tetragonal Sr$_{5}$Au$_{2}$O$_{8}$ (space group I4/mmm, no. 139) by SevenNet-l3i5+D3(BJ) (machine-learned potential) → volume 15.1 Å³ per atom; vs experiment: Sr5Au2O8 (F222): volume 14.97 Å³/atom (diffraction)
orthorhombic Sr$_{2}$Pd$_{2}$Ga(100) (space group Immm, no. 71), film thickness 8.6 Å by r2SCAN+rVV10 → work function 2.79 eV
MoP, (110) film, about 8 Å thick, with N for the outermost P by DFT-r2SCAN → work function 3.83 eV
orthorhombic Cd$_{2}$STe(010) (space group Pmc2$_{1}$, no. 26), film thickness 22.5 Å by DFT-HSE06 → mean distance to the nearest neighbour 2.623 Å, distance between the film's outermost nuclei 20.76 Å, shortest distance between two atoms 2.560 Å
trigonal Tl$_{2}$ZrF$_{6}$(10$\bar{1}$0) (space group P$\bar{3}$m1, no. 164), film thickness 10.5 Å by DFT-HSE06 → calculated smallest direct gap 6.498 eV
monoclinic Na$_{5}$Cl$_{4}$Br (space group C2/m, no. 12) by MACE-MPA-0 (machine-learned potential) → shear modulus (Hill average) 13.52 GPa, Young's modulus (Hill average) 33.30 GPa, Poisson's ratio (Hill average) 0.231, longitudinal speed of sound in a polycrystal 4.092 km/s, transverse speed of sound in a polycrystal 2.420 km/s, elastic Debye temperature 275.9 K
tetragonal Cu$_{5}$Zn$_{2}$Al(100) (space group I4/mmm, no. 139), film thickness 5.6 Å by DFT-r2SCAN → surface energy 1.58 J/m²
orthorhombic GaAlNAs(100) (space group Pmn2$_{1}$, no. 31), film thickness 8.7 Å by r2SCAN+D4 → surface energy 0.82 J/m²
trirutile-type NiTa$_{2}$O$_{6}$, point defect Cu$_{\mathrm{Ni}}$, site fraction 1/4 by GAM (remark: doubtful: the moment doesn't fit the electron count, so bands are partly filled on this k-mesh) → net spin moment of the cell 6.041 μB, largest spin moment on one atom 1.563 μB
trigonal KGaPH (space group P3m1, no. 156) by DFT-PBEsol → mean electronic relative permittivity 6.642, long-wavelength refractive index (mean over directions) 2.577
hexagonal Al$_{3}$AsSb$_{2}$ (space group P6$_{3}$mc, no. 186) by PET-MAD-S 1.6 (machine-learned potential) → lowest optical phonon at the zone centre (negative if imaginary) 34.65 cm⁻¹
TaOCl2Br (space group C2/m) by HSE06+D3(BJ) → calculated widest gap near the Fermi level 3.803 eV, calculated gap between filled and empty levels 3.803 eV
IrSn4 (space group Ccce), (010) surface, 17.2 Å film by vdW-DF-cx → work function 4.26 eV
Sc4PtAu2Zn (space group R-3m), (11-20) surface, 11.7 Å film by vdW-DF2 → density of states within about 0.2 eV of the Fermi level 0.913 states/eV per atom
ZnTiF6 (space group R-3), (11-20) surface, 13.3 Å film by DFT-PBEsol → mean distance to the nearest neighbour 1.849 Å, distance between the film's outermost nuclei 13.34 Å, shortest distance between two atoms 1.727 Å
tetragonal NbMo$_{4}$Cr(110) (space group P4/mmm, no. 123), film thickness 8.8 Å by r2SCAN+rVV10 → density of states within about 0.2 eV of the Fermi level 0.794 states/eV per atom
tetragonal Au$_{5}$SiSb (space group P4/mmm, no. 123), point defect Pt$_{\mathrm{Au}}$ (12-fold site), site fraction 1/20 by DFT-r2SCAN → density of states within about 0.4 eV of the Fermi level 0.269 states/eV per atom
tetragonal RbAgC$_{2}$(110) (space group P4/mmm, no. 123), film thickness 12.6 Å by DFT-r2SCAN → electron affinity 2.30 eV
orthorhombic Sc$_{4}$In$_{3}$N$_{7}$ (space group Immm, no. 71) by DFT-r2SCAN → lattice constant a 3.243 Å, lattice constant b 4.574 Å, lattice constant c 22.49 Å
orthorhombic HfTiMo$_{2}$N$_{2}$ (space group Imma, no. 74) by DFT (LDA) (remark: doubtful: it includes the strain energy of another functional's geometry) → formation energy -1.38 eV per atom
hexagonal YCo$_{4}$Al (space group P$\bar{6}$m2, no. 187), point defect Pt$_{\mathrm{Co}}$ (6-fold site), site fraction 1/24 by r2SCAN+rVV10 → density of states within about 0.4 eV of the Fermi level 0.762 states/eV per atom, spin polarisation near the Fermi level -49.63 %, net spin moment of the cell 32.02 μB, largest spin moment on one atom 1.815 μB
tetragonal Ta$_{4}$Mo$_{5}$(110) (space group I4/mmm, no. 139), film thickness 6.8 Å by DFT-HSE06 → density of states within about 0.2 eV of the Fermi level 0.868 states/eV per atom
trigonal TiMoSiC$_{3}$ (space group P3m1, no. 156), point defect Vac$_{\mathrm{Ti}}$ (q = 0) (site 2 of 2), 48-atom supercell by DFT-r2SCAN → mean outward shift of the defect site's first shell of neighbours 0.083 Å, largest shift of a host atom 0.218 Å
Hf2TiMoN2 (space group Amm2), P substituting for N (next to 4 Hf, 1 Mo and 1 Ti), 1 in 8 by DFT-PBEsol → substitution energy 3.13 eV
tetragonal Pt$_{5}$Al(110) (space group P4/mmm, no. 123), film thickness 9.8 Å by DFT (LDA) (remark: doubtful: it includes the strain energy of another functional's geometry) → surface energy 2.19 J/m²
tetragonal MgPt$_{9}$Al$_{2}$ (space group P4/mmm, no. 123), point defect Mg$_{\mathrm{Pt}}$ (q = 0) (site 2 of 4), 48-atom supercell by rev-vdW-DF2 → density of states within about 0.4 eV of the Fermi level 0.604 states/eV per atom
D019 Co$_{3}$Pt, point defect Vac$_{\mathrm{Pt}}$ (q = 0), Pt-rich case, periodic cell with 24 atoms by DFT-HSE06 (remark: doubtful: it includes the strain energy of another functional's geometry) → formation energy 0.79 eV
tetragonal CsKNa$_{2}$Mg$_{4}$Bi$_{4}$ (space group I4mm, no. 107) by DFT-r2SCAN → electron effective mass 0.09 electron masses
HfTiMoCo (space group F-43m), (110) surface, 8.8 Å film by DFT-HSE06 → density of states within about 0.2 eV of the Fermi level 0.717 states/eV per atom
hexagonal Sr$_{6}$AlSb$_{2}$ (space group P$\bar{6}$2m, no. 189) by DFT-PBEsol → formation energy -0.62 eV per atom
monoclinic Mg$_{5}$MnS$_{6}$ (space group C2/m, no. 12), point defect Bi$_{\mathrm{Mn}}$, site fraction 1/4 by PBEsol+DMFT → largest lasting moment of a d shell in the paramagnet 4.815 μB, largest instantaneous moment of a d shell 4.835 μB
BaPdAlSi2 (space group I-4m2) by DFT-PBEsol → lowest optical phonon at the zone centre (negative if imaginary) 69.97 cm⁻¹